At the r²SCAN level, the Pd3Th3Sb4(110) surface in I-43d, #220 (alternate slab termination) (remark: may be polar) shows a surface energy per unit area of 1.37 J/m^2.
According to r²SCAN, InGaO3 in R3c has a static k value of 14.1.
At the r²SCAN level, BeCuAgSiTe4 in I-4, #82 shows an ε∞ (r2SCAN) of 9.82.
At the r²SCAN+rVV10 level, ZnCu2GeTeS3 in Cm, #8 shows a formation enthalpy of -0.44 eV/atom.
At the r²SCAN+rVV10 level, Sr(NO3)2 (strontium nitrate) in Pa-3, #205 shows a bulk modulus of 41 GPa. In experiments on Sr(NO3)2 (Pa-3), the bulk modulus is 33.66 GPa (293 K, from ultrasonic elastic constants).
At the r²SCAN level, CuSc3O6 in Ia-3 shows a modulus of elasticity in shear of 77 GPa and an E of 201 GPa.
At the r²SCAN+rVV10 level, the CaMg2Mn2C5N10(-211) surface in P-1, #2 shows an E_vac − E_CBM (semilocal DFT) of 1.73 eV and a depth of the valence band maximum below the vacuum level in semilocal DFT of 4.31 eV.
At the r²SCAN+rVV10 level, Pt3Te in I4/mmm shows a bulk modulus of 74 GPa.
At the r²SCAN level, NbSb2 (niobium diantimonide) in C2/m, #12 shows a mass density of 8.12 g/cm3, an energy relative to competing phases of -97 meV atom⁻¹, a crystal binding energy relative to isolated atoms of 4.14 eV/atom and a N(EF) of 0.12 per eV per atom. In the lab, NbSb2 (C2/m) shows a density of 8.22 g/cm³ (monoclinic).
According to r²SCAN, Al2Mn3B2 in Cmmm, #65 has a mass density of 5.22 g/cm3, an energy relative to competing phases of 33 meV atom⁻¹, a crystal binding energy relative to isolated atoms of 4.53 eV/atom and a N(EF) of 0.38 per eV per atom.
According to r²SCAN+rVV10, InZnAgSe3 in Cm, #8 has a calculated Eg of 0.37 eV.
At the GGA-PBEsol level, RbBa7Sc4Nb4O24 in P-43m shows a formation enthalpy of -3.11 eV/atom.
At the r²SCAN level, TiCaSrO4 in P4/nmm, #129 shows a total magnetic moment per atom of 0.00 μB/atom.
According to r²SCAN, Ir5Co19 in P-3m1, #164 has a modulus of elasticity in shear of 109 GPa and an E of 281 GPa.
At the a learned potential, on slabs that it relaxed and DFT didn't level, Rh4In3Li3F24 in R-3, #148 shows a Wulff-averaged surface energy from slabs optimized by a machine learning interatomic potential without DFT relaxation of 0.51 J/m^2, a relative area of the predominant {hkl} family on the equilibrium crystal shape (ECS), from MLIP-optimized slabs without DFT reoptimization of 58 %, a Wulff shape flatness (MLIP-relaxed slabs, no DFT relaxation) of 2.9, a Wulff shape elongation (MLIP-relaxed slabs, no DFT relaxation) of 1 and an ECS sphericity from MLFF-relaxed slabs without DFT relaxation of 0.73.
At the the study of doping limits (r²SCAN, against HSE06's band edges) level, Au4Hf3O8 in R-3m shows a p-type doping limit above the VBM of -0.36 eV and an E_CBM − E_pin for n-type doping of 3.01 eV.
At the r²SCAN level, the (100) surface of Ca2LaGa3HfSi2O14 in C2 (atoms: as cut, against: SiC) shows a depth of the valence band maximum below the vacuum level in semilocal DFT of 6.98 eV, an E_vac − E_CBM (semilocal DFT) of 2.20 eV, a conduction band offset relative to cubic SiC (semilocal DFT) of 2.28 eV, a non-hybrid VBO (depth of the VBM below that of cubic SiC) of 0.78 eV and a limiting carrier injection barrier from cubic SiC without a hybrid functional of 0.78 eV.
According to r²SCAN, Hf5Ta3N12 in R-3 has a mean atomic volume of 12.3 Å^3/atom.
According to r²SCAN, Pd6HfNa in P4/mmm, #123 has a mass density of 11.01 g/cm3, an energy relative to competing phases of 38 meV atom⁻¹, a crystal binding energy relative to isolated atoms of 4.49 eV/atom and a N(EF) of 0.74 per eV per atom.
According to r²SCAN, Pt2AuAl in P4/nmm has a total magnetic moment per atom of 0.00 μB/atom.
At the r²SCAN level, Ru3Sc4BaSb in P4/nmm, #129 shows a bulk modulus of 59 GPa.
According to r²SCAN, changchengite (IrBiS) has a total magnetic moment per atom of 0.00 μB/atom.
At the GGA-PBEsol level, Tc9Al8Ge10 in I4mm shows a bulk modulus of 188 GPa.
At the r²SCAN level, Pd2Zr3Hf in P4mm, #99 shows a modulus of elasticity in shear of 53 GPa and an E of 139 GPa.
At the r²SCAN+U level, Ni16Si7PoO32 in Cm, #8 shows a mean atomic volume of 9.8 Å^3/atom.
At the r²SCAN+U+rVV10 level, Re2MnNi4As4TeO26 in P3, #143 (remark: the magnetic order is undecided) shows a saturation magnetic polarisation Js of 0.03 T and a lowest energy among non-FM spin configurations, referenced to FM of -6 meV per magnetic atom.
At the HSE level, TiSi2O6 in C2/c shows a mean atomic volume of 11.7 Å^3/atom.
According to r²SCAN, Ru2Sc in Fd-3m, #227 (remark: the magnetic order is undecided) has a total magnetic moment per atom of 0.10 μB/atom.
According to HSE, AgCa4LiAs2Se2 in Pmmn, #59 has a total magnetic moment per atom of 0.00 μB/atom.
According to r²SCAN+rVV10, SrCrO4 in Ia-3d has a formation enthalpy of -2.50 eV/atom. As measured, SrCrO4 (monoclinic, P21/c) has a formation enthalpy of -1435 kJ/mol.
At the r²SCAN level, a dilute As solute in hexagonal iron germanide in P6/mmm, #191 shows an E_sol(As) of -0.11 eV, an enthalpy of dissolution per As atom at saturation of 0.04 eV, a ΔV_rel(As) of 2.5 Å^3 and an enthalpy of solution at saturation relative to that from the pure element of 0.15 eV.
At the r²SCAN level, Cs(H2S)(SeH) in Pnma shows a hole polaron level depth (ε_pol − E_VBM) of 2.18 eV and a self-trapped hole (STH) binding energy of 0.72 eV.